Calculated properties

At the r²SCAN+rVV10 level, TmPS in Pnma (remark: 4f moments left out) shows a net magnetic moment μ of 0.00 μ_B/atom.
According to r²SCAN, a (150) slab of PaNi in Cmcm (ISPIN = 1) has a surface energy of 1.86 J m-2.
At the r²SCAN+U level, Rb3Mo2O8 in C2/c shows a density of 3.75 g cm⁻³ and a ΔE vs. competing phases of 75 meV/atom.
According to r²SCAN, Sc5CN4 in I4/m has a ΔHf of -1.76 eV per atom.
At the r²SCAN+U level, Ba2Sr2Ni7GaV8O32 in P1 shows a net magnetic moment μ of 0.00 μ_B/atom.
According to r²SCAN, V8Ru3Pd in P4/mmm has a volume per atom of 13.4 Å^3/atom.
At the RPBE level, the (0001) surface of Mn2Co5Ir13 in P3m1 (slab: large) shows a DFT (RPBE) adsorption energy for N* of -0.49 eV, a DFT (RPBE) adsorption energy for O* of 0.59 eV and a difference in energy of adsorption (N minus O) at the GGA-RPBE level of -1.07 eV.
According to HSE06, Hf2ZrO6 in P2_1/c has a computed Eg (direct) of 5.39 eV.
At the r²SCAN level, CdGa32Al3N36 in P3m1 shows a ΔE vs. competing phases of 39 meV/atom and a total DOS at the Fermi energy of 0.06 per eV per atom.
According to r²SCAN, Nd2Ni2In in I4_1/amd has a density of 7.85 g cm⁻³, a ΔE vs. competing phases of 5 meV/atom and a total DOS at the Fermi energy of 0.65 per eV per atom.
According to r²SCAN, TiPd2Zn in Fm-3m has a volume per atom of 14.7 Å^3/atom.
At the r²SCAN level, Pb2HfO6 in P42/mnm shows a density of 9.37 g cm⁻³, a ΔE vs. competing phases of 38 meV/atom and a cohesive energy Ec of 5.10 eV per atom.
According to an estimate of Ce³⁺'s light (r²SCAN+U ΔSCF and a learned potential's force constants), KGdOF2 in Pnma has an estimated Stokes shift of the Ce³⁺ emission of 0.46 eV and an estimated spectral width of each of the two luminescence bands of trivalent cerium at 300 K of 291 meV.
At the r²SCAN, against HSE06's band edges level, nitrogen on the oxygen site in magnesium aluminate in R3m shows a donor ionisation energy (EC − ED) of 5.77 eV, an acceptor transition level relative to the valence band maximum of 2.08 eV and a depth of the deepest N level of 2.08 eV.
According to a search for hops corrected in HSE06 (with a learned potential, which alone relaxed some or all structures), Ca3V2H4Si2O8 in I4_1/acd (ion: Cu, by: interstitial, directions: 1) has a HSE06-calculated migration energy Em of Cu_i along the easiest route of 3.88 eV.
At the HSEsol level, Li3ThSnAs3 in R-3m shows a computed electronic band gap of 0.00 eV.